First-principles data

At the r²SCAN level, a substitutional platinum impurity at the rhodium site in intermetallic V7Rh (Im-3m) (site fraction 1/4) shows a substitution energy E_sub of -0.47 eV.
At the M06-SX level, BSi2P (I-42d) shows a V/N of 14.9 Å³/atom.
At the r²SCAN level, intermetallic Sr8ZnBi5 (I-4) shows a lattice parameter along the a axis of 10.17 angstrom and a c of 10.18 angstrom.
According to GGA-PBEsol, the (100) face of LaPd2SbP (P4/nmm) (slab thickness = 8.9 Å) has a theoretical band gap Eg of 0.00 eV.
At the HSE level, the (100) face of barium aluminum telluride (BaAl2Te4) (P4/nbm) (slab thickness = 4.2 Å) shows a theoretical smallest valence-to-conduction band gap at the same k-point of 2.910 eV.
At the GGA-PBEsol level, NaFeP (P4/nmm) shows a density of states within about 0.2 eV of the Fermi energy of 0.401 states/eV per atom, a Voigt–Reuss–Hill shear modulus of 42.31 GPa, an E_VRH of 101.0 GPa, an elastic tensor component C11 of 161.9 GPa, an elastic tensor component C12 of 57.57 GPa and an elastic tensor component C13 of 28.00 GPa.
At the r²SCAN level, Na2Li2RuO4 (C2/m) (remark: not the ground state) shows a lattice parameter along the a axis of 10.63 angstrom, a b-axis lattice constant of 3.175 angstrom and a c of 7.530 angstrom.
At the HSE06+D3(BJ) level, an atomically thin sheet of ZrPtSe2Te2 (Cm) (1-layer) (remark: doubtful) shows a CBM depth below vacuum of 4.53 eV.
According to PET-OMAD-S (machine-learned potential), RbLiBr2 (Immm) (remark: without LO-TO splitting) has a highest Γ-point phonon frequency of 369 1/cm.
According to r²SCAN+rVV10, neutral oxygen in an interstitial position in Pb2Cd2SSe3 (P1) (pure-element reservoirs, 32-atom supercell) (remark: doubtful: it includes the strain energy of another functional's geometry) has a defect formation energy of -0.32 eV.
According to HSE, the (111) face of intermetallic Ra2Sn (Fm-3m) (slab thickness = 9.8 Å) (remark: doubtful: this k-mesh is coarse for a metal) has a CBM depth below vacuum of 1.99 eV.
According to GGA-PBEsol, RbK2OCl (P4/mbm) has a formation energy per atom of -1.41 eV per atom.
At the HSE level, A15 V3Sn (Pm-3n) shows a density of states within about 0.4 eV of the Fermi energy of 0.884 states/eV per atom.
According to GGA-PBEsol, a substitutional lutetium impurity at the bismuth site (3-fold site) in pilsenite (Bi4Te3) (site fraction 1/16) has a substitution energy E_sub of -0.49 eV.
At the r²SCAN level, the (110) surface of Ti4AuIn3 (P4/mmm) (10.4 Å film) shows a mean distance to the closest neighbouring atom of 2.871 angstrom, a film thickness (nucleus to nucleus) of 8.809 angstrom and a minimum nearest-neighbour distance of 2.729 angstrom.
At the DFT-LDA level, a substitutional sulfur impurity at the oxygen site in delafossite YCuO2 (R-3m) (site fraction 1/26) (remark: doubtful: it includes the strain energy of another functional's geometry) shows a substitution energy E_sub of 3.30 eV.
According to vdW-DF3-opt2, an atomically thin sheet of tantalum molybdenum sulfide (TaMoS4) (Pmma) (1-layer) (remark: doubtful: it includes the strain energy of another functional's geometry) has a formation energy per atom of -1.05 eV per atom.
At the v2-sregTM level, the (001) surface of Mg8PdAu2 (Immm) (18.7 Å film) shows a density of states within about 0.2 eV of the Fermi energy of 0.397 states/eV per atom.
According to r²SCAN, barium strontium tin germanide (BaSrSnGe) (C2) has a lattice parameter along the a axis of 5.092 angstrom, a b-axis lattice constant of 12.21 angstrom, a c of 4.421 angstrom, a volumetric mass density of 5.031 g cm⁻³, a mean distance to the closest neighbouring atom of 3.136 angstrom and a mean separation ⟨d⟩ between tin and its 2 closest neighbors of 2.810 angstrom.
At the GGA-PBEsol level, K2S2O5 (P21/m) shows a V/N of 17.7 Å³/atom. In the lab, it shows a volume of 17.50 Å³/atom (diffraction).
At the PET-OMAD-S (machine-learned potential) level, intermetallic LaZr8 (I4/mmm) shows a Voigt–Reuss–Hill shear modulus of 12.44 GPa, an E_VRH of 35.34 GPa, an elastic tensor component C11 of 96.90 GPa, an elastic tensor component C12 of 53.74 GPa, an elastic tensor component C13 of 71.83 GPa and an elastic tensor component C33 of 75.16 GPa.
According to rVV10, a substitutional antimony impurity at the tellurium site (site 4 of 4) in HfZr3Se4Te4 (Cm) (doped with 25% antimony) has a density of states within about 0.4 eV of the Fermi energy of 0.369 states/eV per atom.
At the PET-OMat-S (machine-learned potential) level, intermetallic MgSc5Ni6 (Immm) shows a ΘD (elastic) of 368.5 K.
According to SevenNet-l3i5 (machine-learned potential), neutral cadmium on the thorium site in ThCdNAs (R-3m) (pure-element reservoirs, 32-atom supercell) has a defect formation energy of 5.72 eV.
According to optB88-vdW, In4AlGa5As8Bi2 (C2) (remark: doubtful: it includes the strain energy of another functional's geometry) has a mixing enthalpy with respect to I-4m2 In2Al3As4Bi and I-4m2 In2Ga3As4Bi of 4.011 meV/atom.
At the rev-vdW-DF2 level, CaY2Ru (P4/mmm) (remark: doubtful) shows an average vF of 2.709 10⁵ m/s.
According to GGA-PBEsol, the (11-20) face of indium gold antimonide (InAu2Sb) (R-3m) (slab thickness = 10.4 Å) has a surface energy per unit area of 0.69 J/m2.
At the GGA-PBEsol level, the (100) face of intermetallic Ti2MoAl3 (Cmmm) (slab thickness = 8.1 Å) shows a surface energy per unit area of 1.84 J/m2.
According to SG4, a substitutional barium impurity at the potassium site (6-fold site) in potassium platinum phosphide (K4PtP2) (R-3m) (site fraction 1/16) (remark: doubtful: a missing or small moment may come from starting with too little spin, or none) has a density of states within about 0.4 eV of the Fermi energy of 0.641 states/eV per atom.
At the GGA-PBEsol level, the (010) face of lanthanum yttrium arsenide (LaY5As6) (C2/m) (slab thickness = 18.5 Å) shows an electron work function of 3.97 eV.
At the r²SCAN+rVV10+SOC level, a neutral Al-on-Ti antisite in TiW2Mo4Al (R-3m) (32-atom cell, from the pure elements) shows a defect formation energy of 0.68 eV.
At the HSE level, the (100) surface of KTlCu2Cl4 (I222) (11.0 Å film) shows a theoretical band gap Eg of 3.77 eV.